Simulation summary

We ran r2SCAN on Mg8SnBi2 (No. 12) and found that its volume per atom is 24 Å^3/atom.
We ran r²SCAN+rVV10 on NaPb2BiCl8 (No. 10) and found that its effective mass mn* for electrons 6° away from [10−1] is 0.78 m0, its electron effective mass me* along the b direction is 2.1 m0 and its effective mass mn* for electrons 8° away from [101] is 2.6 m0.
We ran r²SCAN+U on CaCrO(PO4) (C2/c) and found that its average QTAIM atomic volume of Ca is 11.8 Å^3, its average QTAIM atomic volume of Cr is 7.8 Å^3, its average QTAIM atomic volume of P is 2.8 Å^3 and its average QTAIM atomic volume of O is 13.5 Å^3.
We ran r2SCAN on LaAlSe2 (No. 6) and found that its energy separation between the two highest valence bands is 2.68 eV.
When Sc5As4S (No. 87) is calculated with r2SCAN, the average interband ε₂ between 800 and 2500 nm is 4.0.
When BaMn6O12 (No. 12) is calculated with r²SCAN+U, the principal component of the electric field gradient at the barium site is 15.8 ×10²¹ V/m², the EFG asymmetry parameter η at the Ba site is 0.08, the Ba NQCC (absolute value) is 90.4 MHz and the Ba NQR frequency ν_NQR (highest line) is 45.2 MHz.
When KBa2PaO5 (No. 71) is calculated with r2SCAN, the energy separation between the two highest valence bands is 0.26 eV.
When VFeNiSi (No. 216) is calculated with r2SCAN, the vanadium 3d occupation number per atom is 4.0, the V 3d-band center vs. EF (occupied states) is -2.66 eV, the iron 3d occupation number per atom is 7.0, the Fe 3d-band center vs. EF (occupied states) is -2.59 eV, the nickel 3d occupation number per atom is 8.9 and the Ni 3d-band center vs. EF (occupied states) is -2.90 eV.
We ran r2SCAN on SrSnO3 (No. 74) and found that its me* is 0.34 m0.
When the 193Ir Mössbauer spectrum of ScIr3Al2 (P4/mmm) is calculated with r2SCAN, the average isomer shift relative to Ir metal is -0.03 mm/s.
When CaMg2Ga2 (I4/mmm) is calculated with r2SCAN, the ΔHf is -0.4 eV/atom.
When Sr5LaMg6 (No. 71) is calculated with r2SCAN, the plasma frequency is 2.75 eV, the root-mean-square Fermi velocity is 3.27 ×10⁵ m/s, the product of electrical resistivity ρ and carrier mean free path λ is 23.5 ×10⁻¹⁶ Ω m², the minimum plasma energy ħω_p is 2.45 eV, the maximum plasma energy ħω_p is 2.94 eV and the resistivity–mean free path product along the best axis is 20.9 ×10⁻¹⁶ Ω m².
We ran r²SCAN+rVV10 on SnAsSe3 (No. 186) and found that its shear modulus μ is 17.2 GPa, its Young's modulus (Y) is 45.3 GPa, its Poisson's coefficient ν is 0.31, its density ρ is 5.84 g cm⁻³, its bulk modulus −V(∂P/∂V) is 37.5 GPa and its universal anisotropy index A^U is 0.61.
When MnCO3 (Pnma) is calculated with r²SCAN+U, the magnetic moment is 0.0 Bohr magnetons per atom.
When La2IrPdAg (No. 129) is calculated with r2SCAN, the imaginary part of the dielectric constant due to interband transitions at 3 eV is 15 and the imaginary part of the dielectric constant due to interband transitions at 5 eV is 8.0.
We ran HSE06 on Hg2RhV2S6 (C2/m) and found that its calculated band gap is 0.0 eV.
When DyZnTl (No. 194) is calculated with r2SCAN, the color coordinate L* is 75, the colour parameter a* is 6, the CIE b* is -1 and the CIELAB chroma is 6.
We ran r2SCAN on Zr6Co16Ge7 (Fm-3m) and found that its average QTAIM atomic volume of Zr is 14.9 Å^3, its average QTAIM atomic volume of Co is 12.3 Å^3 and its average QTAIM atomic volume of Ge is 14.4 Å^3.
We ran r2SCAN on SrMgGa2Si (Imm2) and found that its average interband ε₂ between 800 and 2500 nm is 23.
When VFeBeAl (No. 216) is calculated with r2SCAN, the ΔHf is -0.2 eV/atom.
We ran r2SCAN on C15 TiCo2 (No. 227) and found that its plasma frequency is 3.20 eV, its root-mean-square Fermi velocity is 2.66 ×10⁵ m/s, its product of electrical resistivity ρ and carrier mean free path λ is 14.4 ×10⁻¹⁶ Ω m² and its current spin polarization is 50 %.
When Tl2BeSnF6 (No. 1) is calculated with r2SCAN, the average QTAIM atomic volume of Tl is 29.0 Å^3, the average QTAIM atomic volume of Be is 1.3 Å^3, the average QTAIM atomic volume of Sn is 22.5 Å^3 and the average QTAIM atomic volume of F is 15.7 Å^3.
When Sr2CaAsN (No. 74) is calculated with r²SCAN+rVV10, the dE_g/dP is -3.3 meV/GPa, the calculated band gap volume deformation potential is 0.19 eV, the calculated dE_g^dir/d ln V is 0.19 eV and the bulk modulus −V(∂P/∂V) is 57.5 GPa.
We ran r2SCAN on Y3Mg4S8 (No. 12) and found that its product of resistivity and electron mean free path along the least favourable axis is 99.0 ×10⁻¹⁶ Ω m².
We ran r²SCAN+U+rVV10 on CuMn3O8 (No. 166) and found that its density ρ is 4.76 g cm⁻³.
We ran r2SCAN on Li2PdPtH6 (No. 148) and found that its ΔHf is -0.4 eV/atom.
When Er2Au5F21 (P-1) is measured, the volume is 15.01 Å³/atom (diffraction). We ran r2SCAN on Er2Au5F21 (No. 2) and found that its volume per atom is 15 Å^3/atom.
We ran r2SCAN on In2SnO5 (No. 62) and found that its Sn–O nearest-neighbor distance is 1.93 Å and its In–O nearest-neighbor distance is 2.08 Å.
We ran r2SCAN on MgCo2B2 (No. 70) and found that its mean Bader effective charge QB of Mg is 1.66 e, its mean Bader effective charge QB of Co is -0.44 e and its mean Bader effective charge QB of B is -0.39 e.
We ran r2SCAN on YZn12 (No. 139) and found that its absorption cross section per unit volume of a small sphere in water from 400 to 700 nm is 8.0 μm²/μm³ and its absorption cross section per unit volume of a small sphere in water from 700 to 1350 nm is 3.9 μm²/μm³.
We ran r2SCAN on NaPuO(PO4) (No. 15) and found that its size of the spin moment per plutonium atom with spin-orbit interaction included is 3.31 μB and its total spin magnetization with SOC is 3.85 μB per formula unit.
We ran r2SCAN on Ta3Nb4Au (Pmmm) (remark: metallic, and in good metals electrons carry most of the heat) and found that its Pugh ratio (K/G) is 3.45, its speed of sound (longitudinal) is 4.54 km s⁻¹, its sound velocity vT (shear mode) is 2.08 km s⁻¹, its average sound velocity is 2.34 km s⁻¹, its TD is 267 K and its κph,min is 0.71 W m-1 K-1.